* cubic perovskite CsYbCl₃ (space group Pm3̄m), +2.4% axial strain in the [110] direction: BLYP+D3(BJ) volume 32.1 Å³ per atom
* CaSnO₃ (calcium metastannate) (space group Imma): GW (G₀W₀@r²SCAN) calculated min. direct gap 4.569 eV
* Pb₂S₃ (space group R3̄m): LDA volume 23.0 Å³ per atom
* Sr2NiCuSb2 (space group P-6m2), +1.2% biaxial strain in the (0001) plane: HSE06 frequency of the lowest Γ-point optical mode (negative values denote imaginary frequencies) 60.78 cm^-1
* NiAgCu₂ (space group P4mm): r2SCAN density of states within about 0.2 eV of the Fermi energy 0.487 states/eV per atom, ⟨vF⟩ 5.461 10⁵ m/s, direction-averaged Drude plasma frequency 5.963 eV, basal-plane Drude plasma energy ħω_p 5.925 eV, Drude ħω_p (c-axis component) 6.040 eV, direction-averaged ρλ 8.914 10⁻¹⁶ Ω m²
* Gd₃ScO (space group Pm3̄m), under 4.5 GPa pressure: PBEsol (remark: not the ground state) total magnetic moment per atom 4.29 μB per atom
* WMoS₄ (space group Cm): r²SCAN50 calculated band-gap energy 3.25 eV; vs experiment: WMoS4 (alloy, P63/mmc): band gap = 1.4 eV (photoluminescence at ambient conditions)
* PbAl₂S₄ (space group I422): AFQMC cohesive energy (E_coh) 4.352 eV/atom